SnSi2 [I-4m2], (100) surface, 6.1 Å film, hydrogen-capped by GLLB-SC → calculated bandgap 1.65 eV
tetragonal Cs<sub>2</sub>PbCdBr<sub>6</sub> [P4/mmm] by HSE06@PBE → calculated bandgap 2.12 eV
trigonal ZrTe<sub>2</sub> [P-3m1], sheet, N = 4 layers by r2SCAN+D3(BJ)+SOC → calculated bandgap 0.00 eV
cubic Sn<sub>3</sub>PbS<sub>4</sub> [Pm-3m] by HSE → calculated bandgap 0.00 eV
alpha-PbO2-type TiO<sub>2</sub>, (100) slab, film thickness 9.2 Å by revPBE → calculated bandgap 2.43 eV [lab value: TiO2 (Pbcn): band gap = 3.18 eV (powder, nanostructure, valence-loss EELS and UV-VIS diffuse reflectance)]
antifluorite Mg<sub>2</sub>Ge [Fm-3m], (311) slab, film thickness 13.4 Å by HSEsol → calculated bandgap 0.00 eV [lab value: bulk Mg2Ge (Fm-3m): band gap = 0.74 eV (extrapolated to 0 K)]
orthorhombic RuSeTe [Pmn2<sub>1</sub>] by HSE → calculated bandgap 1.35 eV
La2Sn [P63/mmc] by r²SCAN → calculated bandgap 0.00 eV
rhombohedral Ti<sub>3</sub>AlO<sub>6</sub> [R3] by BLYP → calculated bandgap 0.00 eV
monoclinic SnGeSi<sub>10</sub> [Cm] by GW (G0W0@PBE) → calculated bandgap 0.91 eV
MgZnSe2, (11-20) film, about 8 Å thick ({110} on the underlying cubic axes), with Te for the outermost Se by HSE06+D3(BJ)-ATM → calculated bandgap 3.17 eV
tetragonal Zr<sub>2</sub>Zn [I4/mmm] by LDA → calculated bandgap 0.00 eV
RuNiAl4 [R-3m], (11-20) surface, 8.1 Å film by GGA-PBEsol → calculated bandgap 0.00 eV
orthorhombic Li<sub>2</sub>GeO<sub>3</sub> [Cmc2<sub>1</sub>] by HSE06@PBE → calculated bandgap 5.57 eV [lab value: optical gap = 6.0 eV]
NiAs-type NiBi by LDA → calculated bandgap 0.00 eV [lab value: band gap = 0 eV (B8_1, a metal, no gap)]
monoclinic ordered Hf<sub>0.5</sub>Zr<sub>0.5</sub>Ge<sub>2</sub>SiO<sub>8</sub> [C2/m] by PBE0@PBE → calculated bandgap 4.41 eV
FeB, (001) film, approximately 8 Å thick by revPBE → calculated bandgap 0.00 eV
tetragonal Cu<sub>2</sub>As [P4/nmm], (001) slab, film thickness 5.9 Å by LDA → calculated bandgap 0.00 eV
CuAlTe2 [I-42d], (110) surface, 6.4 Å film by HSE → calculated bandgap 0.75 eV [lab value: bulk CuAlTe2 (I-42d): band gap = 2.06 eV (approximate)]
Ru, (0001) film, approximately 8 Å thick, with Ir on the outermost Ru sites by GGA-PBEsol → calculated bandgap 0.00 eV
L12-ordered Fe<sub>3</sub>Pt, (111) slab, film thickness 8.5 Å by revPBE → calculated bandgap 0.00 eV
SnSSe [C2/m], sheet, 1 layer by HSE06@PBE → calculated bandgap 1.49 eV [lab value: SnSSe (alloy, P-3m1): band gap = 1.59 eV (nanostructure, diffuse reflectance)]
tetragonal SnCd<sub>2</sub>Te<sub>3</sub> [I4/mmm], (100) slab, film thickness 4.4 Å by LDA → calculated bandgap 0.96 eV
Mo3WP4Br4, sheet by HSE → calculated bandgap 0.84 eV